First-principles data

Compound	Symmetry	System	measured	Method	Result
MgZrNi2Bi2	No. 43	Ta on the Zr site (Ta_Zr), substituted fraction x = 1/4	-	r2SCAN	unit cell dimension a 8.769 Å; unit-cell edge length b 8.765 Å; c-axis length 12.40 Å; avg. dopant–NN distance (4 neighbors) 2.540 Å; change in cell volume per atom -0.842 %
HfSnO4	No. 31	N on the O site (N_O) (next to 2 Hf and 1 Sn), 12.5% N-doped	-	r2SCAN	unit cell dimension a 3.231 Å; unit-cell edge length b 9.629 Å; c-axis length 4.812 Å; avg. dopant–NN distance (3 neighbors) 2.151 Å; change in cell volume per atom 1.582 %
GeI2	No. 166	Te on the I site (Te_I) (site 2 of 3), 16.7% Te-doped	-	rev-vdW-DF2	unit cell dimension a 4.143 Å; c-axis length 20.71 Å; avg. dopant–NN distance (3 neighbors) 2.821 Å; change in cell volume per atom -4.625 %
CaPbF6	No. 225	-	a = 8.476 Å (diffraction)	r2SCAN	unit cell dimension a 8.622 Å
Y2Cr2C3	No. 12	-	-	r2SCAN	unit cell dimension a 10.38 Å; unit-cell edge length b 3.378 Å; c-axis length 5.547 Å
ordered Ga0.25Al0.75As	No. 156	-	-	r2SCAN	unit cell dimension a 4.002 Å; c-axis length 13.17 Å
In6P2As3Sb	No. 115	Se on the Sb site (Se_Sb), substituted fraction x = 1/4	-	r2SCAN	unit cell dimension a 4.321 Å; c-axis length 18.36 Å; avg. dopant–NN distance (4 neighbors) 2.757 Å; change in cell volume per atom -0.053 %
Fe3Co4NiB4	No. 8	Ru on the Fe site (Ru_Fe) (next to 4 B, 5 Co, 3 Fe and 3 Ni), substituted fraction x = 1/9	-	r2SCAN	unit cell dimension a 7.128 Å; unit-cell edge length b 4.172 Å; c-axis length 7.193 Å; avg. dopant–NN distance (15 neighbors) 2.506 Å; change in cell volume per atom 1.340 %
antifluorite Mg2C	-	Co on the Mg site (Co_Mg), substituted fraction x = 1/32	-	PBEsol	unit cell dimension a 5.405 Å; avg. dopant–NN distance (4 neighbors) 2.289 Å; change in cell volume per atom -1.014 %
ordered AlP0.6As0.4	No. 8	-	-	r2SCAN	unit cell dimension a 13.03 Å; unit-cell edge length b 3.929 Å; c-axis length 9.626 Å
Ga4PAs2Sb	P-4m2	-	-	r2SCAN	unit cell dimension a 4.053 Å; c-axis length 11.46 Å; volumetric mass density 5.132 g cm⁻³; average nearest-neighbor distance 2.460 Å; average nearest-neighbor distance around Sb (CN = 4) 2.593 Å
MnFe5Co6	C2/m	-	-	PBEsol	unit cell dimension a 6.875 Å; unit-cell edge length b 11.91 Å; c-axis length 3.969 Å
zinc-blende InAs	F-43m	Re substituting for In, 6.25% Re	-	r2SCAN	unit cell dimension a 6.081 Å; avg. dopant–NN distance (4 neighbors) 2.405 Å; change in cell volume per atom -1.337 %
As3Se4	-	Sb on the As site (Sb_As) (site 1 of 2) in a sheet, substituted fraction x = 1/12	-	r2SCAN	unit cell dimension a 3.928 Å; thickness excluding van der Waals radii 9.447 Å; avg. dopant–NN distance (6 neighbors) 2.839 Å; relative change in area per atom 1.181 %
W4S3Se5	Pm	-	-	r2SCAN+D3(BJ)	unit cell dimension a 5.626 Å; unit-cell edge length b 3.249 Å; c-axis length 12.83 Å; lattice parameter β (conventional cell) 90.02 degrees
ε-FeSi	-	-	a = 4.49 Å (B20, powder, mechanically alloyed, formed alongside B2 Fe(Al,Si))	PBEsol	unit cell dimension a 4.423 Å
high-pressure delta-V2O5	-	Rh on the vanadium site (Rh_V), 25% Rh-doped	-	r2SCAN	unit cell dimension a 12.19 Å; unit-cell edge length b 4.644 Å; avg. dopant–NN distance (3 neighbors) 1.912 Å; change in cell volume per atom 1.296 %
Ag4In2B2PSe7	No. 1	far configuration	-	r2SCAN	unit cell dimension a 8.309 Å; unit-cell edge length b 8.284 Å; c-axis length 12.24 Å; shortest P–P distance 3.930 Å
VWSi4	No. 123	-	-	r2SCAN	unit cell dimension a 3.168 Å; c-axis length 7.774 Å
Cd6S2Se3Te	No. 156	Ag on the Cd site (Ag_Cd) (site 3 of 6), substituted fraction x = 1/24	-	PBEsol	unit cell dimension a 4.263 Å; c-axis length 21.11 Å; avg. dopant–NN distance (4 neighbors) 2.580 Å; change in cell volume per atom -0.678 %
BaCa3Pd	No. 221	Cd on the Pd site (Cd_Pd), substituted fraction x = 1/8	-	r2SCAN	unit cell dimension a 5.838 Å; avg. dopant–NN distance (6 neighbors) 3.069 Å; change in cell volume per atom 2.201 %
Ge3O4	-	slab cut parallel to the (010) plane, ≈12-Å-thick layer	-	PBEsol	unit cell dimension a 2.919 Å; unit-cell edge length b 7.388 Å; average nearest-neighbor distance 1.919 Å; thickness excluding van der Waals radii 11.11 Å
HfTi4NbN6	No. 156	-	-	PBEsol	unit cell dimension a 3.029 Å; c-axis length 14.89 Å
Ca2RuZn6	P-3m1	-	-	r2SCAN	unit cell dimension a 5.657 Å; c-axis length 5.822 Å; volumetric mass density 5.903 g cm⁻³; average nearest-neighbor distance 2.665 Å; min. internuclear distance 2.559 Å
Fe5GaSn2	No. 65	-	-	PBEsol	unit cell dimension a 6.439 Å; unit-cell edge length b 8.081 Å; c-axis length 4.151 Å; volumetric mass density 9.015 g cm⁻³; average nearest-neighbor distance 2.531 Å; average nearest-neighbor distance around Ga (CN = 12) 2.708 Å
AgTaS3	No. 63	-	a = 3.376, b = 14.061, c = 7.749 Å (diffraction, on the paper's own axes); AgTaS3 (phase not stated): density = 6.82 g/cm³ (orthorhombic, layered)	r2SCAN	unit cell dimension a 3.388 Å; unit-cell edge length b 14.13 Å; c-axis length 7.780 Å; volumetric mass density 6.865 g cm⁻³; average nearest-neighbor distance 2.492 Å; average nearest-neighbor distance around S (CN = 4) 2.580 Å
RhSnS	No. 2	Sb on the S site (Sb_S), substituted fraction x = 1/12	-	r2SCAN	unit cell dimension a 6.252 Å; unit-cell edge length b 6.263 Å; c-axis length 6.293 Å; avg. dopant–NN distance (4 neighbors) 2.603 Å; change in cell volume per atom 1.647 %
MoPt9Cu2	No. 123	-	-	r2SCAN	unit cell dimension a 3.887 Å; c-axis length 11.66 Å
HgZn2S3	R3	Te substituting for S (site 2 of 4), 1 in 24	-	r2SCAN	unit cell dimension a 6.831 Å; c-axis length 19.49 Å; avg. dopant–NN distance (4 neighbors) 2.643 Å; change in cell volume per atom 1.579 %
Ni6GeTe2	I4mm	S substituting for Te (8-fold site), 1 in 8	-	r2SCAN	unit cell dimension a 3.658 Å; c-axis length 18.98 Å; avg. dopant–NN distance (8 neighbors) 2.377 Å; change in cell volume per atom -1.808 %
HfVSi2O7	C2	Se substituting for O (site 1 of 4), 1 in 21	-	r2SCAN	unit cell dimension a 6.599 Å; unit-cell edge length b 8.550 Å; c-axis length 4.765 Å; avg. dopant–NN distance (2 neighbors) 2.412 Å; change in cell volume per atom 2.776 %
Nb11Mo	No. 65	-	-	r2SCAN	unit cell dimension a 4.639 Å; unit-cell edge length b 14.01 Å; c-axis length 6.566 Å; volumetric mass density 8.700 g cm⁻³; average nearest-neighbor distance 2.824 Å; min. internuclear distance 2.808 Å